DFT results

r2SCAN+rVV10 gives trigonal AgSe2Zr [No. 164] a V/N of 21.4 Å³ per atom.
r2SCAN+U+rVV10 gives MnZrBr6 [R-3] a V/N of 28.3 Å³ per atom.
r2SCAN meta-GGA predicts that hexagonal beryllium telluride (BeTe) [No. 186] has a V/N of 22.6 Å³ per atom.
HSE06 hybrid DFT predicts that hexagonal CsK2Lu3O6 [No. 194] has a V/N of 16.1 Å³ per atom.
HSE06 hybrid DFT predicts that BeSO4 [Cc] has a V/N of 12.2 Å³ per atom. As measured, BeSO4 (I-4) has a volume of 11.59 Å³/atom (diffraction).
r2SCAN meta-GGA gives LiBiSe2 [I41/amd] a V/N of 24.5 Å³ per atom.
DFT (PBE) predicts that tetragonal Cr3Re2 [No. 139] has a V/N of 12.9 Å³ per atom.
r2SCAN+U gives cubic CeCs2I6Tl [No. 225] a V/N of 54.2 Å³ per atom.
r2SCAN meta-GGA predicts that Ni2PdSe3 [P63/mcm] has a V/N of 16.8 Å³ per atom.
DFT (PBE) gives hexagonal C2WY [No. 194] a V/N of 13.0 Å³ per atom.
r2SCAN+rVV10 predicts that rhombohedral CaCl2Se6Zr3 [No. 166] has a V/N of 26.2 Å³ per atom.
r2SCAN meta-GGA predicts that Nb2Mn4Si5 [Ibam] has a V/N of 13.2 Å³ per atom.
r2SCAN meta-GGA predicts that monoclinic Bi4O9Pm2 [No. 12] has a V/N of 16.8 Å³ per atom.
r2SCAN+U gives rhombohedral BFO (BiFeO3) [No. 160] a V/N of 13.0 Å³ per atom. As measured, BiFeO3 (R3c) has a volume of 12.48 Å³/atom (diffraction).
r2SCAN meta-GGA gives hexagonal thallium(I) chloride (TlCl) [No. 194] a V/N of 33.2 Å³ per atom. Experimentally, TlCl (Pm-3m) has a volume of 29.68 Å³/atom (diffraction).
r2SCAN meta-GGA gives AlC2Zr3 MAX phase a V/N of 16.0 Å³ per atom.
HSE06 hybrid DFT gives orthorhombic Ca2MnO3 [No. 70] a V/N of 12.8 Å³ per atom.
r2SCAN meta-GGA gives tetragonal Ca2GdLiS4 [No. 139] a V/N of 22.2 Å³ per atom.
r2SCAN meta-GGA gives triclinic Ag3F12K5 [No. 2] a V/N of 16.9 Å³ per atom.
rev-vdW-DF2 gives tetragonal silver tetrachloroaurate (AgAuCl4) [No. 87] a V/N of 24.1 Å³ per atom. When AgAuCl4 (C2/c) is measured, the volume is 24.88 Å³/atom (diffraction).
r2SCAN meta-GGA predicts that rhombohedral NiO6Sb2Tc [No. 146] has a V/N of 15.9 Å³ per atom.
r2SCAN+rVV10 predicts that O3-sodium chromite [No. 166] has a V/N of 10.0 Å³ per atom.
r2SCAN meta-GGA predicts that orthorhombic AuNaSb [No. 62] has a V/N of 23.6 Å³ per atom.
HSE06 hybrid DFT predicts that monoclinic cobalt(III) fluoride (CoF3) [No. 15] has a V/N of 13.0 Å³ per atom. Experiment gives CoF3 (R-3c) a volume of 12.09 Å³/atom (diffraction).
DFT (PBE) gives orthorhombic molybdenum(VI) dichloride dioxide (MoO2Cl2) [No. 42] a V/N of 24.4 Å³ per atom.
r2SCAN meta-GGA gives cubic Cu2Mg3S4 [No. 215] a V/N of 19.7 Å³ per atom.
r2SCAN meta-GGA predicts that defect chalcopyrite mercury indium selenide has a V/N of 29.4 Å³ per atom. Experimentally, it has a volume of 28.00 Å³/atom (diffraction).
r2SCAN meta-GGA predicts that monoclinic Al2HgO4 [No. 12] has a V/N of 10.9 Å³ per atom.
DFT (PBEsol) gives orthorhombic AsV6 [No. 65] a V/N of 13.3 Å³ per atom.
r2SCAN meta-GGA gives zinc-blende beryllium sulphide [No. 216] a V/N of 14.4 Å³ per atom.
HSE06 hybrid DFT predicts that rhombohedral LuMg2O6Ta [No. 146] has a V/N of 11.4 Å³ per atom.
r2SCAN+D4 gives Ag2BiTeI3 [Cm] a V/N of 36.9 Å³ per atom.